First-principles data

Task: estimate the r2SCANh result for AlSbTe in I-4m2, no. 119.
Answer: calculated bandgap energy 2.50 eV

Q: What does r2SCAN+rVV10 give for CaCl3Cs in P63/mmc, no. 194?
A: The mass density is 2.94 g/cm3, the decomposition energy (negative if stable) is 59 meV atom⁻¹ and the cohesive energy per atom is 4.02 eV atom⁻¹.
Measurements on CaCl3Cs (Pm-3m) find a density of 2.9 g/cm³.

Task: estimate the r2SCAN+U result for AlH6O12U3 in R-3, no. 148.
Answer: calculated minimum direct band gap 2.34 eV

Task: estimate the r2SCAN+D4 with independent particles and HSE06's gap result for BiITe in P3m1, no. 156 (gap: HSE06, wavelength: 589, thickness: 500).
Answer: ε∞ (IPA) 10.86
Experimentally, BiITe (P3m1) has an electronic permittivity of 19 (in the basal plane).

Task: estimate the DFT (r2SCAN) result for NaPb2O4 in Fd-3m.
Answer: V/N 16.3 Å3/atom

Task: estimate the r2SCAN+U result for CrOsO4 in Pnc2.
Answer: decomposition energy (negative if stable) 20 meV atom⁻¹

Q: What does DFT (r2SCAN) give for the (0001) surface of LaMgIn in P63/mmc?
A: The surface energy is 0.88 J/m^2.

Task: estimate the DFT (r2SCAN) result for B2N2U3 in R-3m, no. 166.
Answer: E_form -1.04 eV atom⁻¹

Q: What does DFT-PBE give for antiperovskite IK3O?
A: The mass density is 2.78 g/cm3, the decomposition energy (negative if stable) is -8 meV atom⁻¹ and the cohesive energy per atom is 2.66 eV atom⁻¹.

Q: What does r2SCAN+rVV10 give for BrCl2CsHg in P4/mbm, no. 127?
A: The E_form is -1.39 eV atom⁻¹.

Task: estimate the DFT (r2SCAN) result for Ti2NiSi6 in Cmmm.
Answer: magnetic moment per atom 0.00 Bohr magnetons per atom

Task: estimate the r2SCAN+rVV10 result for BeCaF6K2 in Fm-3m, no. 225.
Answer: mass density 3.17 g/cm3, decomposition energy (negative if stable) 143 meV atom⁻¹ and cohesive energy per atom 4.82 eV atom⁻¹

Task: estimate the DFT-PBE result for F6GaY in P-31c, no. 163.
Answer: V/N 14.6 Å3/atom

Task: estimate the DFT-PBE result for Ni5Sn4Zr4 in R3m, no. 160.
Answer: calculated bandgap energy 0.00 eV

Q: What does r2SCAN+U give for cubic perovskite F3NiTl?
A: The E_form is -2.18 eV atom⁻¹.

Q: What does DFT (r2SCAN) give for MgPtSi in Pnma, no. 62?
A: The mass density is 8.58 g/cm3, the decomposition energy (negative if stable) is 5 meV atom⁻¹, the cohesive energy per atom is 4.79 eV atom⁻¹ and the DOS(EF) is 0.28 per eV per atom.

Q: What does DFT-PBE give for SrSeO4 in I41/a?
A: The E_form is -1.67 eV atom⁻¹.
In the lab, SrSeO4 (P21/c) shows a formation enthalpy of -1152.7 kJ/mol (single crystal, 298.15 K, derived via ionic enthalpies, possible systematic error, solution calorimetry and solubility).

Q: What does r2SCAN+rVV10 give for O5PV in P-1, no. 2?
A: The bulk modulus is 60 GPa.

Q: What does PBE0 give for Cs2F6GaLi in P-3m1, no. 164?
A: The calculated bandgap energy is 9.40 eV.

Q: What does DFT (r2SCAN) give for H2KN3 in Cmme, no. 67?
A: The magnetic moment per atom is 0.00 Bohr magnetons per atom.

Q: What does DFT (r2SCAN) give for Pt2SnY in P63/mmc, no. 194?
A: The G is 54 GPa and the Young's modulus (Y) is 144 GPa.

Task: estimate the DFT (r2SCAN) result for K2O4Os in I4/mmm, no. 139.
Answer: E_form -1.51 eV atom⁻¹

Q: What does DFT (r2SCAN) give for Hg4NiPd in P4/mmm, no. 123?
A: The bulk modulus is 85 GPa.

Q: What does r2SCANh give for spinel Al2CdO4 in Fd-3m, no. 227?
A: The calculated minimum direct band gap is 4.32 eV, the mass density is 5.25 g/cm3 and the decomposition energy (negative if stable) is 27 meV atom⁻¹.